{"formula": "HfPd2Au", "sg": "P4/mmm", "case": "neutral Pd-on-Hf antisite, 32-atom cell, from the pure elements", "xc": "GGA-PBEsol", "energy of formation [eV]": 1.7}
{"formula": "orthorhombic SrNi2Ga2", "sg": "Fddd", "case": "(001)-oriented surface, 9.4 Å film", "xc": "r²SCAN", "average DOS within approximately ±0.2 eV of the Fermi level [states/eV per atom]": 0.612}
{"formula": "cubic V4PS8", "sg": "F-43m", "xc": "BEEF-vdW", "average DOS within approximately ±0.4 eV of the Fermi level [states/eV per atom]": 0.670, "spin polarisation in the vicinity of the Fermi level [%]": -1.38, "highest spin moment of any atom [Bohr magnetons]": 0.301}
{"formula": "tetragonal Ag3Cu", "sg": "P4/mmm", "xc": "WC", "calculated bandgap energy [eV]": 0.0}
{"formula": "orthorhombic BaMgSi", "sg": "Pnma", "xc": "MACE-MPA-0 (machine-learned potential)", "formation energy from the elements [eV atom⁻¹]": -0.3}
{"formula": "MgSeO3", "sg": "Pnma", "xc": "vdW-DF", "calculated max. energy gap near E_F [eV]": 4.271, "calculated electronic gap between occupied and empty levels [eV]": 4.271}
{"formula": "trigonal TaTi2SiC4", "sg": "P3m1", "case": "Ge(C) center (next to 3 Si and 1 Ta), 1 in 16", "xc": "rev-vdW-DF2", "average DOS within approximately ±0.4 eV of the Fermi level [states/eV per atom]": 0.252}
{"formula": "tetragonal Au3Cu2", "sg": "I4/mmm", "case": "(110)-oriented surface, 8.0 Å film", "xc": "GGA-PBEsol", "surface energy [J/m2]": 1.4, "lab value": "Cu0.4Au0.6 (alloy): mean surface energy 0.91 J/m² (1123 K)"}
{"formula": "cubic Ti6PdSn", "sg": "Pm-3", "case": "neutral V(Ti) center, 32-atom cell, from the pure elements", "xc": "r²SCAN", "energy of formation [eV]": 2.4}
{"formula": "tetragonal RbCl2F", "sg": "P4/mmm", "case": "(110)-oriented surface, 8.4 Å film", "xc": "EV93", "ionisation energy [eV]": 5.9}
{"formula": "orthorhombic SrLa5Au6", "sg": "Cmmm", "xc": "HSE06", "remark": "doubtful: it includes the strain energy of another functional's geometry", "formation energy from the elements [eV atom⁻¹]": -0.8}
{"formula": "monoclinic PbCd3S4", "sg": "Cm", "case": "(010)-oriented surface, 10.5 Å film", "xc": "GGA-PBEsol", "calculated bandgap energy [eV]": 1.6}
{"formula": "monoclinic HZn2BO4", "sg": "P2_1", "xc": "HSE06", "lattice constant a [Å]": 5.780, "b [Å]": 4.939, "c [Å]": 7.137, "conventional-cell β [deg]": 100.6, "lab value": "a = 5.731, b = 4.952, c = 6.881 Å (single crystal, 293 K, single-crystal X-ray diffraction, on the paper's own axes)"}
{"formula": "tetragonal K3PtH5", "sg": "P4/mbm", "case": "Ag(Pt) center, 1 in 4", "xc": "optPBE-vdW", "net spin magnetisation per cell [Bohr magnetons]": 1, "highest spin moment of any atom [Bohr magnetons]": 0.215}
{"formula": "tetragonal TaNbSn", "sg": "I4mm", "xc": "PET-MAD-S 1.6 (machine-learned potential)", "V/N [A^3/atom]": 19}
{"formula": "orthorhombic Sc2PtPdGa4", "sg": "Amm2", "xc": "HSE06", "remark": "doubtful: it includes the strain energy of another functional's geometry", "formation energy from the elements [eV atom⁻¹]": -1.0}